Computed values

crystal, symmetry, system, method, result, expt.
Pt3TeS4Se, -, "neutral antisite Te on the Se sublattice in a sheet, 36-atom cell", HISS, calculated largest energy gap near the Fermi level 2.396 eV; calculated electronic gap between occupied and empty levels 2.396 eV, -
Ga2PAs, Pm, "P-site Se (site 2 of 4), 12.5% Se", hybrid DFT (HSE06), calculated largest energy gap near the Fermi level 1.364 eV; calculated electronic gap between occupied and empty levels 0.000 eV, "undoped Ga2PAs (alloy, F-43m): band gap 2.0 eV (300 K)"
GeBi4Te7, P-3m1, -, hybrid DFT (HSE06), calculated largest energy gap near the Fermi level 0.905 eV; calculated electronic gap between occupied and empty levels 0.905 eV, "band gap 0.22 eV (0 K, intrinsic conductivity against temperature)"
Cd3S2Te, Fdd2, -, DFT (LDA), calculated largest energy gap near the Fermi level 0.504 eV; calculated electronic gap between occupied and empty levels 0.504 eV, -
Y2C3N6, C2/m, -, AM05+U, calculated largest energy gap near the Fermi level 2.447 eV; calculated electronic gap between occupied and empty levels 2.447 eV, -
Ba2WO5, Pnma, "Ba-site Cs (site 1 of 2), 1 in 8", DD-r²SCANH, calculated largest energy gap near the Fermi level 3.456 eV; calculated electronic gap between occupied and empty levels 0.984 eV; total spin magnetic moment of the cell 1 μ_B; largest single-site spin moment (m_max) 0.357 μ_B, "undoped Ba2WO5 (Pnma): band gap 3.9 eV (powder, UV-vis diffuse reflectance)"
Ag3Bi3ZrS8, R-3m, "neutral antisite Ag on the S sublattice (5-fold site), 30-atom cell", DFT-PBEsol, calculated largest energy gap near the Fermi level 0.509 eV; calculated electronic gap between occupied and empty levels 0.000 eV, -
Sb4SeTe5, R3m, -, optB88-vdW, calculated largest energy gap near the Fermi level 0.264 eV; calculated electronic gap between occupied and empty levels 0.264 eV, -
Ga6As5Sb, Pm, -, hybrid DFT (HSE06), calculated largest energy gap near the Fermi level 0.801 eV; calculated electronic gap between occupied and empty levels 0.801 eV, -
double perovskite Sr2AlNbO6, -, "Al-site P, 1 in 4", hybrid DFT (HSE06), calculated largest energy gap near the Fermi level 3.433 eV; calculated electronic gap between occupied and empty levels 0.000 eV; total spin magnetic moment of the cell 2 μ_B; largest single-site spin moment (m_max) 0.522 μ_B, -
HfGe4SiN8, R3m, -, mTASK, calculated largest energy gap near the Fermi level 2.512 eV; calculated electronic gap between occupied and empty levels 2.512 eV, -
Ga3Al2As5, I-4m2, "Si substituting for Ga (site 2 of 2), 1 in 9", hybrid DFT (HSE06), calculated largest energy gap near the Fermi level 1.718 eV; calculated electronic gap between occupied and empty levels 0.000 eV, "Al0.40Ga0.60As (alloy, F-43m): band gap 1.92 eV (film, 296 K, band-edge photoluminescence peak energy, composition by AES)"